Relaxed structures from a DFT study of C on Mg's site in MgF2 (P42/mnm)

They can include metastable forms and reference structures, such as a clean host or a free molecule. Learned potentials proposed many of the starting structures, and made any amorphous part.

A periodic cell (CF52Mg25, charge +1, atomic moments summing to 0.8 μB), relaxed in r2SCAN with forces of up to 0.28 eV/Å left:
78
Lattice="9.2388 0 -3.0447 0 4.6194 -9.1341 4.6194 9.2388 0" pbc="T T T"
C 13.646 13.642 -11.808
F 8.429 5.327 -10.978
Mg 6.793 7.072 -10.701
F 10.219 8.381 -10.678
F 10.209 12.949 -10.68
F 8.369 10.146 -10.643
Mg 11.447 11.454 -10.556
Mg 4.634 4.628 -9.155
F 6.091 6.003 -9.2
F 10.609 5.974 -9.223
F 7.897 7.738 -9.214
F 3.263 7.881 -9.172
Mg 9.274 9.168 -9.15
F 12.501 12.496 -9.199
F 1.46 6.072 -9.117
Mg 4.6 9.296 -9.135
F 10.631 10.613 -9.056
F 6.039 10.655 -9.114
F 7.881 12.433 -9.126
Mg 9.256 4.628 -8.961
F 5.343 13.057 -7.947
Mg 2.363 6.945 -7.676
Mg 7.095 11.413 -7.655
F 5.568 3.711 -7.648
F 3.766 5.546 -7.63
F 8.309 5.525 -7.582
Mg 6.923 6.942 -7.616
F 10.17 8.268 -7.637
F 5.555 8.366 -7.639
F 8.367 10.023 -7.63
F 3.709 10.214 -7.615
F 12.974 10.169 -7.627
Mg 11.575 11.539 -7.574
F 3.177 3.246 -6.165
F 10.623 5.982 -6.199
F 6.006 10.72 -6.165
F 7.824 3.249 -6.087
Mg 4.655 4.609 -6.117
F 6.033 6.024 -6.103
F 3.237 7.846 -6.139
F 7.872 7.821 -6.101
Mg 9.296 9.19 -6.094
Mg 4.644 9.252 -6.081
F 10.602 10.654 -6.111
Mg 9.229 4.599 -6.048
Mg 11.485 6.872 -4.727
F 12.852 10.145 -4.653
Mg 2.338 2.293 -4.57
Mg 6.93 2.294 -4.576
F 5.515 3.691 -4.577
F 10.18 3.747 -4.558
F 3.704 5.518 -4.623
F 8.372 5.556 -4.553
Mg 2.347 6.924 -4.646
Mg 6.935 6.941 -4.573
F 5.55 8.348 -4.583
F 10.218 8.334 -4.55
F 8.349 10.135 -4.609
F 0.916 3.68 -4.539
F 1.423 1.399 -3.069
F 3.225 3.231 -3.053
Mg 4.594 4.659 -3.079
F 6.054 5.982 -3.083
F 10.728 6.103 -3.074
F 3.205 7.814 -3.104
F 7.893 7.818 -3.061
Mg 9.232 9.247 -3.058
F 6.014 1.413 -3.022
F 7.84 3.229 -3.025
Mg 9.262 4.627 -3.047
Mg 4.631 9.236 -2.976
F 12.708 8.074 -2.947
Mg 6.936 6.932 -1.552
F 5.545 8.233 -1.607
F 3.743 0.91 -1.534
Mg 2.292 2.279 -1.522
F 5.485 3.808 -1.528
F 3.71 5.617 -1.525

A periodic cell (CF52Mg25), relaxed in r2SCAN with forces of up to 0.17 eV/Å left:
78
Lattice="9.2388 0 -3.0447 0 4.6194 -9.1341 4.6194 9.2388 0" pbc="T T T"
F 10.129 8.264 -10.675
F 8.343 10.11 -10.673
Mg 11.571 11.572 -10.684
F 10.121 12.939 -10.655
Mg 6.913 6.946 -10.63
F 8.274 5.69 -10.423
F 1.333 5.95 -9.35
Mg 9.231 4.615 -9.2
F 6.015 10.644 -9.164
F 10.639 10.626 -9.15
F 7.855 12.447 -9.155
Mg 4.623 4.618 -9.143
F 10.655 6.039 -9.096
F 5.939 6.065 -9.116
F 3.167 7.787 -9.141
F 7.776 7.932 -9.097
Mg 4.597 9.238 -9.147
Mg 9.256 9.219 -9.139
F 12.443 12.445 -9.124
F 12.944 10.149 -7.652
F 5.536 3.721 -7.606
F 3.659 5.504 -7.635
F 8.308 5.518 -7.591
Mg 2.291 6.903 -7.576
Mg 6.928 6.925 -7.626
Mg 11.548 6.941 -7.598
F 5.502 8.315 -7.638
F 10.165 8.341 -7.6
F 3.693 10.122 -7.628
F 8.371 10.167 -7.62
Mg 6.949 11.535 -7.606
Mg 11.539 11.553 -7.63
F 1.075 3.658 -7.374
F 3.327 3.161 -6.073
F 7.862 3.162 -6.061
Mg 4.604 4.641 -6.104
Mg 9.234 4.615 -6.119
F 6.002 6.033 -6.095
F 10.636 6.021 -6.096
F 3.222 7.841 -6.088
F 7.83 7.843 -6.096
Mg 4.621 9.235 -6.139
Mg 9.229 9.245 -6.091
F 6.072 10.556 -6.089
F 10.702 10.606 -6.048
Mg 2.314 2.321 -4.625
F 0.909 3.698 -4.558
F 10.158 3.692 -4.598
F 5.552 3.782 -4.568
F 8.307 5.505 -4.571
F 3.72 5.564 -4.573
Mg 6.938 6.924 -4.581
Mg 11.509 6.9 -4.556
F 5.529 8.311 -4.6
F 10.104 8.299 -4.589
F 8.342 10.147 -4.558
F 8.601 0.942 -4.483
Mg 6.876 2.372 -4.542
Mg 4.635 9.254 -3.173
F 1.416 1.4 -3.096
F 6.025 1.405 -3.067
F 3.249 3.24 -3.12
F 7.824 3.224 -3.059
Mg 9.242 4.581 -3.06
Mg 4.616 4.66 -3.058
F 12.347 7.739 -3.1
Mg 9.26 9.226 -3.052
F 10.589 5.965 -3.04
F 5.982 6.101 -3.002
F 3.253 7.87 -3.019
F 7.8 7.856 -3.023
Mg 2.379 2.368 -1.631
F 3.705 0.919 -1.547
F 5.503 3.719 -1.549
F 3.662 5.479 -1.543
Mg 7.002 6.876 -1.495
F 5.566 8.601 -1.433
C 0.21 0.205 -0.358

A periodic cell (CF52Mg25, charge +1, net moment 1 μB), relaxed in HSE06 with forces of up to 0.28 eV/Å left:
78
Lattice="9.2388 0 -3.0447 0 4.6194 -9.1341 4.6194 9.2388 0" pbc="T T T"
Mg 6.952 6.915 -10.656
F 10.194 8.217 -10.673
Mg 11.558 11.556 -10.68
F 10.123 12.947 -10.66
F 8.423 10.04 -10.627
F 8.335 5.617 -10.492
Mg 4.655 4.633 -9.152
F 12.487 12.476 -9.155
C 0.556 4.566 -9.136
F 1.222 5.719 -9.136
F 5.992 6.054 -9.108
F 3.152 7.733 -9.141
F 7.84 7.859 -9.1
Mg 9.347 9.131 -9.122
Mg 4.595 9.23 -9.148
F 6.055 10.643 -9.147
F 10.652 10.626 -9.148
F 7.86 12.421 -9.147
Mg 9.108 4.753 -9.028
F 5.531 13.126 -8.057
F 12.939 10.21 -7.704
F 5.515 3.725 -7.63
F 3.663 5.5 -7.643
Mg 6.91 6.971 -7.595
F 5.506 8.345 -7.623
F 10.211 8.264 -7.579
F 3.678 10.083 -7.624
F 8.428 10.059 -7.625
Mg 7.103 11.386 -7.648
Mg 11.531 11.579 -7.631
F 8.303 5.59 -7.504
Mg 2.43 6.985 -7.474
F 3.182 3.237 -6.18
F 5.999 10.708 -6.19
F 7.814 3.258 -6.119
Mg 4.64 4.618 -6.096
F 1.454 5.968 -6.079
F 5.979 6.072 -6.073
F 7.821 7.868 -6.063
Mg 9.295 9.195 -6.065
Mg 4.636 9.263 -6.107
F 10.629 10.646 -6.116
Mg 9.223 4.622 -6.048
F 10.659 5.99 -6.043
F 3.277 7.833 -5.991
F 12.947 10.236 -4.722
Mg 2.293 2.324 -4.633
Mg 6.94 2.295 -4.567
F 10.157 3.639 -4.57
F 0.885 3.736 -4.592
F 5.554 3.727 -4.586
F 3.739 5.507 -4.57
Mg 6.918 6.961 -4.555
F 8.312 10.149 -4.596
F 8.317 5.531 -4.521
Mg 2.352 6.873 -4.493
Mg 11.57 6.922 -4.515
F 10.141 8.305 -4.542
F 5.536 8.407 -4.532
F 3.255 3.234 -3.154
F 1.425 1.394 -3.063
Mg 4.669 4.62 -3.058
Mg 9.268 4.556 -3.053
Mg 9.246 9.252 -3.052
Mg 4.492 9.37 -3.131
F 5.982 1.428 -3.038
F 7.836 3.224 -3.043
F 10.619 5.959 -3.035
F 6.005 6.089 -2.979
F 12.465 7.713 -3.033
F 3.298 7.811 -3.004
F 7.794 7.863 -2.978
Mg 2.405 2.396 -1.668
F 3.645 0.897 -1.505
F 5.526 3.706 -1.513
F 3.692 5.453 -1.538
Mg 7.107 6.76 -1.52
F 5.525 8.509 -1.085

A periodic cell (CF52Mg25, charge -1, net moment 1 μB), relaxed in HSE06 with forces of up to 0.63 eV/Å left:
78
Lattice="9.2388 0 -3.0447 0 4.6194 -9.1341 4.6194 9.2388 0" pbc="T T T"
Mg 6.903 6.927 -10.661
F 10.142 8.276 -10.688
F 8.345 10.121 -10.671
Mg 11.585 11.565 -10.687
F 10.142 12.948 -10.66
F 8.217 5.645 -10.361
Mg 4.621 4.605 -9.161
Mg 9.229 4.605 -9.163
C 1.172 5.777 -9.159
F 3.182 7.787 -9.158
Mg 4.614 9.243 -9.154
Mg 9.241 9.221 -9.154
F 6.039 10.605 -9.167
F 10.639 10.615 -9.171
F 7.833 12.458 -9.163
F 0.318 4.92 -9.149
F 10.666 6.043 -9.108
F 5.917 6.072 -9.12
F 7.771 7.919 -9.125
F 12.446 12.429 -9.12
F 5.526 3.718 -7.659
F 12.96 10.142 -7.668
F 3.666 5.504 -7.637
F 8.344 5.55 -7.598
Mg 6.93 6.92 -7.642
F 5.493 8.3 -7.633
F 10.146 8.316 -7.63
F 3.698 10.091 -7.619
F 8.341 10.137 -7.65
Mg 6.942 11.52 -7.636
Mg 11.55 11.528 -7.633
Mg 2.372 6.978 -7.526
F 1.05 3.602 -7.309
F 10.552 10.688 -6.152
F 3.326 3.143 -6.096
F 7.775 3.291 -6.145
Mg 4.639 4.594 -6.118
Mg 9.233 4.606 -6.113
F 6.013 6.012 -6.12
F 10.651 5.991 -6.069
F 7.835 7.836 -6.12
Mg 4.645 9.235 -6.099
Mg 9.228 9.241 -6.113
F 6.095 10.54 -6.106
F 3.24 7.845 -6.049
F 12.848 10.259 -4.899
Mg 2.317 2.302 -4.636
Mg 6.911 2.302 -4.609
F 5.545 3.717 -4.589
F 10.142 3.656 -4.573
F 3.724 5.517 -4.604
F 8.335 5.503 -4.603
Mg 6.942 6.923 -4.593
Mg 11.59 6.951 -4.555
F 5.543 8.302 -4.617
F 10.161 8.332 -4.625
F 8.333 10.118 -4.567
F 0.925 3.706 -4.547
Mg 2.304 6.905 -4.54
F 1.436 1.424 -3.115
F 5.987 1.419 -3.063
F 3.258 3.234 -3.129
F 7.845 3.2 -3.063
Mg 4.646 4.63 -3.081
Mg 9.222 4.617 -3.071
F 6.094 5.93 -3.103
F 10.618 5.969 -3.061
F 12.4 7.74 -3.052
F 3.224 7.798 -3.084
F 7.954 7.752 -3.106
Mg 4.625 9.223 -3.054
Mg 9.277 9.205 -3.076
F 5.682 8.226 -1.858
Mg 2.377 2.359 -1.659
F 3.703 5.479 -1.56
Mg 6.953 6.9 -1.567
F 3.679 0.889 -1.545
F 5.496 3.693 -1.545

A periodic cell (CF52Mg25, charge -2, net moment 2 μB), relaxed in HSE06 with forces of up to 0.29 eV/Å left:
78
Lattice="9.2388 0 -3.0447 0 4.6194 -9.1341 4.6194 9.2388 0" pbc="T T T"
Mg 6.901 6.93 -10.666
F 8.347 10.119 -10.683
Mg 11.585 11.577 -10.682
F 10.176 8.359 -10.636
F 10.14 12.95 -10.642
F 8.135 5.608 -10.321
Mg 4.571 4.638 -9.156
Mg 9.23 4.606 -9.197
F 0.355 4.946 -9.156
C 1.254 5.879 -9.163
F 3.228 7.836 -9.159
Mg 9.243 9.239 -9.153
F 6.053 10.585 -9.162
F 10.631 10.64 -9.158
F 7.858 12.422 -9.158
F 10.644 6.034 -9.097
F 5.889 6.099 -9.11
F 7.779 7.921 -9.123
Mg 4.612 9.248 -9.149
F 12.449 12.42 -9.105
F 5.532 3.727 -7.665
F 12.947 10.127 -7.675
F 3.732 5.522 -7.574
F 8.338 5.552 -7.6
Mg 2.31 6.917 -7.609
Mg 6.926 6.917 -7.645
F 5.515 8.315 -7.624
F 10.15 8.335 -7.627
F 3.711 10.113 -7.611
F 8.333 10.129 -7.644
Mg 6.939 11.516 -7.632
Mg 11.552 11.534 -7.626
F 1.02 3.526 -7.266
F 10.52 10.718 -6.16
F 3.328 3.135 -6.085
F 7.776 3.302 -6.139
Mg 4.65 4.588 -6.111
Mg 9.24 4.629 -6.123
F 6.038 6.001 -6.106
F 10.644 6.026 -6.093
F 3.226 7.824 -6.099
F 7.841 7.832 -6.116
Mg 4.631 9.22 -6.099
Mg 9.228 9.246 -6.111
F 6.112 10.509 -6.084
F 12.766 10.219 -4.955
Mg 2.311 2.302 -4.614
Mg 6.922 2.307 -4.6
F 5.535 3.703 -4.583
F 10.177 3.742 -4.634
F 3.722 5.506 -4.595
F 8.344 5.511 -4.597
Mg 2.31 6.914 -4.576
Mg 6.945 6.917 -4.578
Mg 11.597 6.957 -4.568
F 5.529 8.28 -4.626
F 10.162 8.336 -4.631
F 8.338 10.115 -4.566
F 0.922 3.712 -4.549
F 1.417 1.404 -3.131
F 5.997 1.424 -3.075
F 3.24 3.213 -3.091
F 7.826 3.224 -3.063
Mg 4.63 4.61 -3.071
Mg 9.262 4.572 -3.074
F 6.107 5.891 -3.113
F 10.615 5.979 -3.064
F 12.377 7.739 -3.056
F 3.218 7.792 -3.111
F 7.959 7.756 -3.104
Mg 9.296 9.207 -3.073
Mg 4.628 9.215 -3.028
F 5.648 8.134 -1.906
F 3.75 0.91 -1.598
Mg 2.315 2.297 -1.583
F 3.714 5.497 -1.565
Mg 6.959 6.888 -1.562
F 5.509 3.704 -1.543

A periodic cell (CF52Mg25, charge -3, net moment 1 μB), relaxed in HSE06 with forces of up to 0.22 eV/Å left:
78
Lattice="9.2388 0 -3.0447 0 4.6194 -9.1341 4.6194 9.2388 0" pbc="T T T"
F 9.791 12.657 -10.755
F 7.038 4.604 -10.689
C 8.219 5.568 -10.687
Mg 6.879 7.113 -10.724
F 10.154 8.33 -10.721
F 8.379 10.174 -10.721
Mg 11.613 11.696 -10.702
Mg 4.664 4.594 -9.211
Mg 9.38 4.554 -9.236
F 1.475 6.047 -9.191
F 3.232 7.846 -9.191
Mg 9.288 9.276 -9.199
F 6.106 10.569 -9.182
F 10.641 10.694 -9.216
F 5.863 6.177 -9.117
F 7.782 8.026 -9.122
Mg 4.607 9.281 -9.14
F 12.642 12.326 -9.074
F 7.932 12.391 -9.104
F 12.833 10.074 -7.761
F 5.617 3.708 -7.707
F 3.717 5.474 -7.665
F 8.364 5.511 -7.678
Mg 2.324 6.905 -7.675
Mg 6.96 6.945 -7.691
F 10.195 8.339 -7.705
Mg 6.995 11.48 -7.655
F 5.709 12.869 -7.652
F 5.54 8.368 -7.644
F 8.416 10.14 -7.629
F 3.707 10.159 -7.642
Mg 11.632 11.481 -7.634
Mg 4.67 4.591 -6.179
Mg 9.266 4.609 -6.169
F 6.103 5.942 -6.203
F 10.637 6.003 -6.165
F 3.236 7.817 -6.215
F 7.955 7.787 -6.19
F 3.304 3.165 -6.116
F 7.859 3.238 -6.128
F 1.496 6.018 -6.106
Mg 9.327 9.201 -6.136
F 6.065 10.637 -6.141
F 10.621 10.678 -6.126
Mg 4.626 9.249 -6.037
F 5.619 8.196 -4.857
F 5.567 3.747 -4.658
F 3.765 5.521 -4.672
F 8.391 5.569 -4.654
Mg 6.939 6.923 -4.655
Mg 11.626 6.939 -4.66
F 8.347 10.096 -4.669
Mg 2.331 2.258 -4.594
Mg 6.967 2.299 -4.589
F 1.01 3.736 -4.612
F 10.179 3.74 -4.612
Mg 2.412 6.98 -4.615
F 10.203 8.34 -4.577
F 8.243 0.961 -4.43
F 7.748 3.448 -3.154
F 12.631 7.658 -3.166
F 7.838 7.836 -3.183
F 1.506 1.479 -3.102
F 5.813 1.584 -3.136
F 3.301 3.245 -3.113
Mg 4.648 4.66 -3.124
Mg 9.278 4.665 -3.115
F 6.089 5.985 -3.104
F 10.696 6.027 -3.113
F 3.204 7.74 -3.102
Mg 9.222 9.247 -3.097
F 3.739 0.904 -1.552
Mg 2.311 2.291 -1.611
F 5.496 3.806 -1.556
F 3.704 5.477 -1.591
Mg 6.995 6.964 -1.586
F 5.729 8.29 -1.418
Mg 4.7 9.209 -0.155

A periodic cell (CF52Mg25, charge +2), relaxed in DD-RSH-CAM with forces of up to 0.12 eV/Å left:
78
Lattice="9.2388 0 -3.0447 0 4.6194 -9.1341 4.6194 9.2388 0" pbc="T T T"
F 10.224 8.238 -10.674
F 10.168 12.949 -10.667
Mg 6.911 6.926 -10.628
F 8.505 10.029 -10.637
Mg 11.417 11.449 -10.491
F 8.233 5.602 -10.34
F 3.124 7.731 -9.157
Mg 4.618 9.233 -9.161
F 6.099 10.632 -9.159
F 7.919 12.369 -9.158
Mg 4.649 4.642 -9.142
F 0.653 5.545 -9.135
F 10.682 5.996 -9.146
F 5.933 6.095 -9.087
F 7.794 7.862 -9.087
Mg 9.315 9.066 -9.092
F 12.429 12.452 -9.149
C 5.045 13.527 -9.142
F 10.609 10.569 -9.044
Mg 9.08 4.762 -8.944
F 5.603 13.018 -8.076
F 12.93 10.231 -7.759
F 3.704 10.21 -7.679
F 5.51 3.747 -7.629
F 3.636 5.493 -7.65
Mg 6.881 6.974 -7.577
F 10.2 8.236 -7.56
F 5.467 8.37 -7.629
F 8.425 10.001 -7.613
Mg 7.168 11.357 -7.648
Mg 11.503 11.581 -7.569
F 8.262 5.577 -7.458
Mg 2.455 7 -7.474
F 3.203 3.215 -6.177
F 10.635 5.936 -6.15
F 6.038 10.704 -6.2
F 7.779 3.262 -6.096
Mg 4.641 4.619 -6.095
F 5.977 6.08 -6.059
Mg 9.287 9.19 -6.054
Mg 4.651 9.3 -6.133
F 10.579 10.668 -6.103
Mg 9.186 4.585 -6.045
F 3.268 7.877 -6.02
F 7.823 7.852 -6.047
F 12.86 10.225 -4.882
Mg 11.441 6.817 -4.701
Mg 2.309 2.329 -4.644
Mg 6.906 2.301 -4.561
F 0.849 3.72 -4.589
F 5.545 3.746 -4.575
F 10.187 3.672 -4.56
F 3.747 5.529 -4.582
Mg 2.357 6.88 -4.557
Mg 6.925 6.958 -4.555
F 5.52 8.417 -4.558
F 8.328 10.127 -4.574
F 8.389 5.531 -4.494
F 10.195 8.303 -4.526
F 3.25 3.272 -3.167
Mg 4.482 9.388 -3.226
F 1.43 1.423 -3.073
Mg 4.673 4.656 -3.077
F 5.996 1.408 -3.021
F 7.847 3.189 -3.029
Mg 9.282 4.529 -3.048
F 6.051 6.077 -2.978
F 10.764 6.099 -3.034
F 3.256 7.789 -3.013
F 7.832 7.829 -2.982
F 13.054 8.573 -3.048
Mg 9.232 9.254 -3.044
Mg 2.436 2.415 -1.708
F 3.636 0.886 -1.501
F 5.483 3.731 -1.534
F 3.708 5.562 -1.503
Mg 7.175 6.719 -1.527
F 5.595 8.41 -1.083

A periodic cell (CF52Mg25, charge +1, net moment 1 μB), relaxed in DD-RSH-CAM with forces of up to 0.17 eV/Å left:
78
Lattice="9.2388 0 -3.0447 0 4.6194 -9.1341 4.6194 9.2388 0" pbc="T T T"
F 10.203 8.216 -10.659
Mg 11.538 11.539 -10.668
F 10.111 12.958 -10.654
Mg 6.947 6.925 -10.646
F 8.44 10.018 -10.626
F 8.318 5.638 -10.429
Mg 4.607 9.232 -9.151
C 0.561 4.57 -9.137
Mg 4.651 4.642 -9.149
F 1.204 5.704 -9.138
F 10.695 5.99 -9.114
F 5.988 6.065 -9.099
F 3.134 7.72 -9.144
F 7.829 7.862 -9.085
Mg 9.348 9.121 -9.118
F 6.089 10.635 -9.149
F 10.654 10.623 -9.142
F 7.854 12.412 -9.149
F 12.464 12.484 -9.146
Mg 9.094 4.763 -8.995
F 5.5 13.14 -8.074
F 12.94 10.218 -7.728
Mg 7.136 11.365 -7.651
F 5.503 3.739 -7.63
F 3.669 5.506 -7.633
Mg 6.905 6.976 -7.588
F 5.497 8.349 -7.622
F 10.21 8.264 -7.578
F 8.446 10.044 -7.623
F 3.698 10.081 -7.628
Mg 11.521 11.586 -7.632
F 8.302 5.594 -7.487
Mg 2.439 6.991 -7.464
F 3.188 3.218 -6.181
F 6.034 10.696 -6.193
F 7.798 3.268 -6.129
Mg 4.642 4.62 -6.093
F 5.988 6.075 -6.068
F 7.816 7.863 -6.057
Mg 9.298 9.193 -6.063
Mg 4.642 9.266 -6.112
F 10.627 10.656 -6.122
Mg 9.22 4.62 -6.046
F 10.665 5.991 -6.05
F 3.273 7.837 -5.992
F 12.934 10.261 -4.789
Mg 2.304 2.326 -4.636
Mg 6.935 2.305 -4.576
F 10.159 3.645 -4.577
F 0.877 3.743 -4.592
F 5.546 3.735 -4.584
F 3.748 5.511 -4.57
Mg 6.926 6.956 -4.553
F 8.329 10.144 -4.591
F 8.331 5.513 -4.519
Mg 2.356 6.877 -4.49
Mg 11.554 6.905 -4.524
F 10.133 8.311 -4.543
F 5.525 8.409 -4.539
F 3.251 3.238 -3.158
Mg 4.479 9.384 -3.17
F 1.431 1.413 -3.077
Mg 4.669 4.625 -3.062
F 5.997 1.429 -3.037
F 7.839 3.21 -3.043
Mg 9.275 4.541 -3.05
F 10.616 5.944 -3.034
F 6.038 6.072 -2.978
F 12.413 7.667 -3.031
F 3.278 7.82 -3.011
F 7.804 7.84 -2.979
Mg 9.253 9.252 -3.05
Mg 2.413 2.404 -1.684
F 3.655 0.905 -1.512
F 5.516 3.712 -1.518
F 3.71 5.452 -1.537
Mg 7.143 6.736 -1.521
F 5.493 8.525 -1.071

A periodic cell (CF52Mg25), relaxed in DD-RSH-CAM with forces of up to 0.23 eV/Å left:
78
Lattice="9.2388 0 -3.0447 0 4.6194 -9.1341 4.6194 9.2388 0" pbc="T T T"
F 12.564 12.574 -11.822
C 13.578 13.587 -11.697
F 8.294 5.172 -10.727
Mg 6.801 7.032 -10.68
F 10.183 8.381 -10.638
F 8.365 10.13 -10.632
F 10.145 12.936 -10.618
Mg 11.467 11.48 -10.515
F 6.05 6.03 -9.16
F 10.601 5.982 -9.153
F 7.851 7.762 -9.184
Mg 4.592 4.632 -9.124
F 1.581 6.179 -9.102
F 3.292 7.931 -9.138
Mg 9.248 9.182 -9.127
Mg 4.615 9.307 -9.114
F 6.048 10.65 -9.113
F 7.837 12.433 -9.105
Mg 9.216 4.599 -8.962
F 10.61 10.612 -9.049
F 12.426 12.446 -9.044
F 5.165 12.92 -7.681
F 5.507 3.717 -7.621
F 8.324 5.543 -7.572
F 3.764 5.55 -7.587
Mg 6.911 6.94 -7.598
Mg 2.365 6.968 -7.64
F 10.133 8.288 -7.611
F 5.549 8.371 -7.611
F 8.332 10.047 -7.617
F 12.957 10.149 -7.642
F 3.705 10.172 -7.569
Mg 7.034 11.443 -7.636
Mg 11.542 11.524 -7.538
F 3.164 3.229 -6.136
F 7.764 3.309 -6.093
Mg 4.635 4.615 -6.093
F 6.037 6.026 -6.087
F 10.624 6.004 -6.116
F 3.208 7.827 -6.093
F 7.855 7.817 -6.087
Mg 4.627 9.244 -6.065
Mg 9.262 9.207 -6.074
F 6.029 10.692 -6.125
F 10.519 10.699 -6.111
Mg 9.22 4.614 -6.032
F 12.763 10.239 -4.901
Mg 2.33 2.3 -4.551
Mg 6.903 2.321 -4.577
F 5.483 3.702 -4.563
F 10.162 3.76 -4.551
F 3.7 5.515 -4.589
Mg 2.311 6.914 -4.593
Mg 6.929 6.94 -4.554
Mg 11.523 6.912 -4.646
F 5.546 8.346 -4.612
F 8.342 10.124 -4.571
F 0.903 3.706 -4.517
F 8.367 5.536 -4.537
F 10.203 8.347 -4.544
F 1.443 1.434 -3.061
Mg 4.603 4.659 -3.055
F 6.096 5.925 -3.096
F 3.176 7.795 -3.082
F 7.939 7.776 -3.077
F 6.011 1.42 -3.015
F 3.224 3.239 -3.041
F 7.816 3.214 -3.005
Mg 9.256 4.61 -3.03
F 10.718 6.097 -3.031
Mg 4.633 9.249 -2.977
Mg 9.242 9.231 -3.032
F 5.625 8.153 -1.853
Mg 6.953 6.918 -1.561
F 3.762 0.912 -1.531
Mg 2.312 2.306 -1.503
F 5.492 3.791 -1.514
F 3.727 5.611 -1.509

A periodic cell (CF52Mg25, charge -1, net moment 1 μB), relaxed in DD-RSH-CAM with forces of up to 0.11 eV/Å left:
78
Lattice="9.2388 0 -3.0447 0 4.6194 -9.1341 4.6194 9.2388 0" pbc="T T T"
Mg 6.907 6.924 -10.65
F 10.141 8.286 -10.674
F 8.344 10.11 -10.672
Mg 11.557 11.541 -10.689
F 10.123 12.956 -10.655
F 8.223 5.661 -10.318
Mg 4.617 4.616 -9.157
F 0.31 4.912 -9.15
C 1.149 5.752 -9.159
F 3.171 7.779 -9.157
Mg 4.623 9.251 -9.154
F 6.047 10.623 -9.166
F 10.632 10.621 -9.164
F 7.823 12.463 -9.163
Mg 9.23 4.604 -9.149
F 5.924 6.075 -9.114
F 10.688 6.059 -9.102
F 7.764 7.92 -9.116
Mg 9.23 9.225 -9.146
F 12.426 12.419 -9.133
F 5.513 3.725 -7.659
F 12.969 10.136 -7.683
F 3.681 5.518 -7.627
F 8.344 5.539 -7.586
Mg 6.933 6.919 -7.642
F 5.494 8.311 -7.637
F 10.139 8.325 -7.629
F 3.705 10.083 -7.621
F 8.342 10.135 -7.643
Mg 6.945 11.53 -7.626
Mg 11.553 11.529 -7.635
Mg 2.378 6.989 -7.516
F 1.063 3.606 -7.269
F 7.767 3.289 -6.154
F 10.559 10.688 -6.16
F 3.326 3.148 -6.088
Mg 4.642 4.596 -6.113
Mg 9.227 4.605 -6.111
F 6.025 6.019 -6.119
F 10.65 5.994 -6.079
F 7.83 7.829 -6.12
Mg 4.653 9.24 -6.104
Mg 9.229 9.241 -6.114
F 6.101 10.551 -6.102
F 3.242 7.845 -6.049
F 12.855 10.276 -4.944
Mg 2.321 2.308 -4.641
Mg 6.915 2.299 -4.621
F 5.545 3.718 -4.592
F 10.145 3.663 -4.579
F 3.738 5.516 -4.599
F 8.337 5.49 -4.599
Mg 6.944 6.925 -4.591
Mg 11.564 6.924 -4.557
F 5.54 8.309 -4.632
F 10.15 8.334 -4.628
F 8.349 10.122 -4.572
F 0.917 3.711 -4.535
Mg 2.308 6.91 -4.536
F 1.463 1.44 -3.118
F 6.005 1.416 -3.064
F 3.263 3.23 -3.127
F 7.841 3.182 -3.062
Mg 4.657 4.628 -3.086
Mg 9.215 4.599 -3.069
F 6.101 5.933 -3.107
F 10.592 5.942 -3.061
F 12.344 7.69 -3.054
F 3.21 7.788 -3.073
F 7.953 7.751 -3.114
Mg 4.628 9.225 -3.07
Mg 9.279 9.205 -3.082
F 5.696 8.228 -1.901
Mg 2.386 2.368 -1.665
F 3.697 0.903 -1.55
F 3.715 5.466 -1.564
Mg 6.957 6.907 -1.576
F 5.498 3.701 -1.542

A periodic cell (CF52Mg25, charge -2, net moment 2 μB), relaxed in DD-RSH-CAM:
78
Lattice="9.2388 0 -3.0447 0 4.6194 -9.1341 4.6194 9.2388 0" pbc="T T T"
Mg 6.904 6.926 -10.658
F 8.341 10.111 -10.681
Mg 11.56 11.551 -10.683
F 10.159 8.366 -10.628
F 10.127 12.953 -10.643
F 8.143 5.629 -10.276
Mg 4.574 4.638 -9.153
Mg 9.231 4.606 -9.182
F 0.381 4.969 -9.156
C 1.268 5.886 -9.16
F 3.235 7.844 -9.158
Mg 4.622 9.252 -9.15
F 6.056 10.604 -9.161
F 10.627 10.64 -9.151
F 7.851 12.422 -9.157
F 10.665 6.047 -9.094
F 5.9 6.097 -9.104
F 7.769 7.922 -9.113
Mg 9.232 9.241 -9.148
F 12.426 12.412 -9.118
F 5.52 3.727 -7.662
F 12.956 10.123 -7.692
F 3.747 5.524 -7.571
F 8.338 5.544 -7.585
Mg 2.323 6.935 -7.6
Mg 6.928 6.916 -7.643
F 5.515 8.324 -7.626
F 10.139 8.339 -7.627
F 3.719 10.104 -7.613
F 8.334 10.129 -7.639
Mg 6.941 11.524 -7.622
Mg 11.553 11.532 -7.627
F 1.034 3.529 -7.223
F 10.529 10.71 -6.169
F 3.327 3.139 -6.074
F 7.767 3.298 -6.148
Mg 4.651 4.59 -6.11
Mg 9.233 4.625 -6.119
F 6.043 6.01 -6.107
F 10.645 6.023 -6.102
F 3.224 7.824 -6.094
F 7.833 7.827 -6.116
Mg 4.639 9.222 -6.104
Mg 9.226 9.245 -6.112
F 6.115 10.52 -6.08
F 12.774 10.238 -4.999
Mg 2.313 2.305 -4.617
Mg 6.923 2.303 -4.613
F 5.532 3.705 -4.589
F 10.165 3.745 -4.634
F 3.735 5.503 -4.592
F 8.34 5.501 -4.597
Mg 2.312 6.916 -4.572
Mg 6.944 6.918 -4.58
Mg 11.571 6.929 -4.571
F 5.528 8.287 -4.641
F 10.151 8.337 -4.633
F 8.353 10.117 -4.57
F 0.914 3.715 -4.533
F 1.443 1.416 -3.13
F 6.011 1.421 -3.076
F 3.243 3.208 -3.092
F 7.813 3.213 -3.065
Mg 4.641 4.606 -3.077
Mg 9.246 4.563 -3.073
F 6.11 5.898 -3.118
F 10.591 5.952 -3.065
F 12.324 7.687 -3.059
F 3.203 7.782 -3.1
F 7.955 7.752 -3.114
Mg 9.293 9.206 -3.076
Mg 4.63 9.219 -3.042
F 5.665 8.139 -1.951
F 3.768 0.911 -1.599
Mg 2.33 2.312 -1.586
F 3.727 5.486 -1.571
Mg 6.959 6.896 -1.569
F 5.511 3.711 -1.543
